Simulation summary

DFT-r2SCAN predicts that TiLi2TeO6 (1 1 0) (#13) has a surface energy of 0.65 J/m².

DFT-r2SCAN gives ZnRh6Zr (#123) a bulk modulus of 229 GPa.

the Boltzmann equation for a metal (r2SCAN, scaled by Ziman's formula, with PBEsol's spin-orbit correction) predicts that Nb6Ta5Hf (#71) has a phonon-limited resistivity at 77 K by Ziman's formula in r2SCAN, with any correction for spin-orbit coupling of 7.47 μΩ cm.

r2SCAN+rVV10 gives AlBi12O20 (3 0 1) (#197) a surface energy of 0.64 J/m².

DFT-r2SCAN gives Sb3S4Cl (2 0 1) (#12) a surface energy of 0.06 J/m².

Experiment gives Bi4O7 (P-1) a band gap of 1.89 eV (optical gap quoted from earlier work). DFT-HSE06 predicts that Bi4O7 (#2) has a theoretical band gap of 2.40 eV.

r2SCAN+U gives NbGaI8 (#63) a volume of 43.8 Å³ per atom.

r2SCAN+DMFT at 600 K with a fixed double counting, paramagnetic, with an assumed rate for phonons predicts that Mn24Al5 (I-43m) has a resistivity at 600 K by DMFT of 158 μΩ cm.

DFT-r2SCAN predicts that Mn3TeO6 (R-3) (remark: without scattering by spins) has a lattice thermal conductivity along a at 300 K by the Boltzmann equation in r2SCAN of 3.57 W/(m K), a lattice thermal conductivity along b at 300 K by the Boltzmann equation in r2SCAN of 3.57 W/(m K), a lattice thermal conductivity along c at 300 K by the Boltzmann equation in r2SCAN of 2.99 W/(m K), a mean lattice thermal conductivity with one isotope of each element at 300 K by the Boltzmann equation in r2SCAN of 3.38 W/(m K) and a lattice thermal conductivity in its best direction at 300 K by the Boltzmann equation in r2SCAN of 3.57 W/(m K).

DFT-PBEsol predicts that La2Te (#139) has a volume of 30.5 Å³ per atom.

isotropic Eliashberg theory in r2SCAN gives BaN (#12) a superconducting temperature by isotropic Eliashberg theory of 0.8 K.

DFT-r2SCAN gives Be2Si2As3P (1 1 -1) (#5) a surface energy of 1.04 J/m².